SevenNet-l3i5 (machine-learned potential) predicts that Sr2ScReO6 [Fm-3m] (+2.25% biaxial strain in the (001) plane) has a mean atomic volume of 13.7 Å³ per atom.

DFT-PBEsol gives orthorhombic CsRbIn$_2$BrCl$_5$ [Imm2, No. 44] an enthalpy of formation of -1.45 eV per atom.

DFT (r2SCAN) predicts that orthorhombic Ga$_2$PAs [Pmn2$_1$, No. 31] ((001) biaxial strain, ε$_∥$ = +2%, ε$_⊥$ = 0) has a mean NN distance of 2.411 Å, a shortest Ga–neighbor distance in the first coordination shell of 2.392 Å and a longest Ga–X distance (X = first-shell neighbor) of 2.484 Å.

hybrid DFT (HSE06) predicts that an isolated sheet of stannic selenide has a calculated band gap of 1.50 eV.

DFT (r2SCAN) gives monoclinic Pb$_4$GeSn$_3$ [P2, No. 3] (-2% [001] uniaxial strain) an electronic DOS in a window of about ±0.2 eV centered on the Fermi energy of 0.151 states/eV per atom, a strain energy per atom of 1.554 meV per atom and a uniaxial tensile stress (negative in compression) of -0.613 GPa.

SevenNet-0 (machine-learned potential) predicts that tetragonal CoNiAl$_2$ [P4/mmm, No. 123] ((110) biaxial strain, ε$_∥$ = -3.6%, ε$_⊥$ = 0) has a strain energy per atom of 37.25 meV per atom and a mean biaxial stress (tension positive) of -15.39 GPa.

As measured, SrZrO3 (Pnma) has a volume of 13.79 Å³/atom (diffraction). rigid-ion Morse (force field) gives tetragonal SrZrO3 [I4/mcm] a mean atomic volume of 14.1 Å³ per atom.

DFT-PBE gives orthorhombic bismuth orthoniobate [Cmmm, No. 65] a lowest zone-center optical phonon frequency (negative if imaginary) of -208.0 cm-1.

MACE-MPA-0+D3(BJ) (machine-learned potential) gives cubic CSiO$_4$ [F$\bar{4}$3m, No. 216] a VRH shear modulus G of 70.46 GPa, a Young's modulus (Voigt–Reuss–Hill average) of 187.7 GPa, an elastic modulus C$_{11}$ of 239.1 GPa, an elastic modulus C$_{12}$ of 159.5 GPa, an elastic modulus C$_{44}$ of 103.2 GPa and an isotropic Poisson ratio (VRH) of 0.332.

HSE03 gives a sheet of SnGeSb4Te8 (remark: doubtful: the k-points may have missed a band edge, or a crossing of bands) an electron affinity of 4.11 eV.

PET-OMat-S+D3(BJ) (machine-learned potential) gives half-Heusler HfPtGe [F$\bar{4}$3m, No. 216] (remark: without LO-TO splitting) a highest phonon wavenumber at q = 0 (without LO–TO splitting) of 180 cm-1.

DFT-PBEsol gives monoclinic ScAlPAs [Cc, No. 9] an electron effective mass m* of 2.07 m_e.

DFT-PBEsol predicts that monoclinic ZrW$_2$MoN$_4$ [P2/m, No. 10] (-2% equibiaxial strain in (001)) has a unit-cell edge length a of 4.880 Å, a cell parameter along the b axis of 2.826 Å, a unit cell dimension c of 5.831 Å, a density of 12.62 g cm⁻³, a mean NN distance of 2.159 Å and a shortest Zr–neighbor distance in the first coordination shell of 2.222 Å.

r²SCAN+rVV10 gives an isolated sheet of hafnium(IV) sulfide a lowest zone-center optical phonon frequency (negative if imaginary) of 157.3 cm-1.

PBE+rVV10L predicts that Pb3SiGe4 [P3m1] (+0.75% uniaxial strain along [1-100]) has a calculated band gap of 0.00 eV.

DFT (r2SCAN) predicts that hexagonal In$_4$O$_4$SeS [P$\bar{6}$m2, No. 187] (+0.5% equibiaxial strain in (0001)) has a lattice strain Δd/d$_0$ of the (0001) planes of -0.468 %.

DFT-PBEsol predicts that monoclinic GeSi$_3$ [C2/m, No. 12] (at p = 2 GPa) has a lowest zone-center optical phonon frequency (negative if imaginary) of 84.21 cm-1.

As measured, ZrN (Fm-3m) at ambient pressure has a volume of 11.99 Å³/atom (diffraction). SevenNet-l3i5 (machine-learned potential) predicts that rock-salt zirconium(III) nitride (at p = 5 GPa) has a mean atomic volume of 12.0 Å³ per atom.

DFT-PBEsol gives ThCr2Si2-type YIr$_2$Si$_2$ an electronic DOS in a window of about ±0.2 eV centered on the Fermi energy of 0.342 states/eV per atom, a direction-averaged Drude plasma frequency of 4.432 eV, an intraband plasma energy for polarisation parallel to the basal plane of 3.815 eV, an ω$_p$ ∥ c of 5.460 eV, a (ρλ)_avg over directions of 16.07 10⁻¹⁶ Ω m² and a (ρλ)_ab of 20.48 10⁻¹⁶ Ω m².

DFT (r2SCAN) predicts that rhombohedral dirubidium oxide [R$\bar{3}$m, No. 166] has an electron effective mass m* of 0.36 m_e.

DFT-PBEsol predicts that a sheet of Sn4S3Se (+0.75% biaxial strain in its plane) (remark: doubtful) has an E$_{vac}$ − E$_{VBM}$ of 4.30 eV.

revPBE gives hcp Ru [P63/mmc] a lowest zone-center optical phonon frequency (negative if imaginary) of 192.3 cm-1.

PBE+D3(BJ) gives cubic Ag$_2$SeBr$_6$ [Fm$\bar{3}$m, No. 225] a harmonic average of the effective mass of holes over crystal directions of 0.962 m_e.

hybrid DFT (HSE06) gives rhombohedral Y$_2$ScGaN$_4$ [R$\bar{3}$m, No. 166] a calculated smallest direct gap of 2.476 eV.

PW91 gives rhombohedral WMoN [R3m, No. 160] (lattice fixed to that of TaMoN) an electronic DOS in a window of about ±0.2 eV centered on the Fermi energy of 0.607 states/eV per atom and a mean Fermi speed of 3.698 10⁵ m/s.

rSCAN predicts that Ba2ZnTeO6 [Fm-3m] has a calculated smallest direct gap of 1.361 eV.

DFT-PBE gives FeNi2O4 [Fd-3m] (+0.8% biaxial strain in the (001) plane) (remark: doubtful) an electronic DOS in a window of about ±0.4 eV centered on the Fermi energy of 0.817 states/eV per atom, a strain energy per atom of 0.312 meV per atom and a mean biaxial stress (tension positive) of 0.881 GPa.

DFT-PBEsol gives monoclinic Ti$_7$C$_2$N$_5$ [C2/m, No. 12] (C2/m ordered phase, 48% dissimilar pairs) an electronic DOS in a window of about ±0.4 eV centered on the Fermi energy of 0.346 states/eV per atom and a total energy with respect to the C2/m configuration with 52% unlike-atom pairs of 2.737 meV per atom.

SCAN gives an isolated sheet of chromic chloride an electron affinity of 4.40 eV.

rev-vdW-DF2 predicts that MoW3Te8 [Imm2] has a longest Te–X distance (X = first-shell neighbor) of 2.737 Å.

In experiments on unstrained Ni3Fe (Cu3Au type (L1_2), Pm-3m), the ordered moment is 2.97 μB (for Fe, 298 K, neutron diffraction and magnetization). DFT-PBEsol gives awaruite (Ni$_3$Fe) (+1% equibiaxial strain in (001)) an electronic DOS in a window of about ±0.2 eV centered on the Fermi energy of 0.762 states/eV per atom, a mean Fermi speed of 2.876 10⁵ m/s, a spin polarization near E$_F$ of -58.99 %, a highest spin magnetic moment among all atomic sites of 2.839 μ_B, a strain energy per atom of 1.790 meV per atom and a mean biaxial stress (tension positive) of 2.737 GPa.

DFT-PBEsol predicts that orthorhombic Y$_2$Sc$_3$N$_5$ [Immm, No. 71] has a unit-cell edge length a of 3.263 Å, a cell parameter along the b axis of 4.656 Å, a unit cell dimension c of 16.39 Å, a density of 5.105 g cm⁻³ and a mean NN distance of 2.275 Å.